NiCu in R-3m by r2SCAN → cell parameter a 2.483 angstrom, lattice constant c 49.01 angstrom
Au3In2Sb in Cmcm by r2SCAN → cell parameter a 13.04 angstrom, b lattice parameter 7.477 angstrom, lattice constant c 5.605 angstrom, crystal density 11.46 g/cm3, average distance from each atom to its closest neighbor 2.813 angstrom, min. internuclear distance 2.802 angstrom
Pt2Si in P31m, Fe substituting for Si (9-fold site), 1 in 9 by PBEsol → cell parameter a 6.542 angstrom, lattice constant c 3.505 angstrom, mean dopant-site bond length (CN = 9) 2.551 angstrom, volume change per atom 0.452 %
Ag2GeS3 in Cmc21 by HSE06 → cell parameter a 11.95 angstrom, b lattice parameter 7.056 angstrom, lattice constant c 6.440 angstrom, crystal density 4.705 g/cm3, average distance from each atom to its closest neighbor 2.311 angstrom, mean interatomic distance between germanium and its 4 nearest neighbouring atoms 2.241 angstrom; vs observed: a = 11.79, b = 7.075, c = 6.342 Å (powder XRD refinement, on the paper's own axes), density = 4.828 g/cm³ (orthorhombic, calculated from lattice parameters, X-ray)
cubic CaSiO3 perovskite in Pm-3m, Pb substituting for Ca, 7.14% Pb by HSE06 → cell parameter a 3.578 angstrom, mean dopant-site bond length (CN = 12) 2.582 angstrom, volume change per atom 0.874 %
MnHfF6 in R-3, Nb on the Hf site, sublattice concentration 1/4 by r2SCAN (remark: doubtful: the cells may differ in a second way, such as a distortion that only some of them made, so their differences needn't come from the stated change) → cell parameter a 5.591 angstrom, lattice constant c 14.12 angstrom, volume change per atom -7.496 %
Cd3HgS3Se in Cm, Al on the Hg site, sublattice concentration 1/4 by r2SCAN → cell parameter a 15.42 angstrom, b lattice parameter 4.248 angstrom, lattice constant c 7.212 angstrom, mean dopant-site bond length (CN = 4) 2.321 angstrom, volume change per atom -0.972 %
HfS3 in P21/m, Sn on the S site (site 3 of 3), sublattice concentration 1/24 by r²SCAN+D3(BJ) → cell parameter a 5.284 angstrom, b lattice parameter 3.533 angstrom, lattice constant c 8.898 angstrom, mean dopant-site bond length (CN = 4) 2.593 angstrom, volume change per atom 0.766 %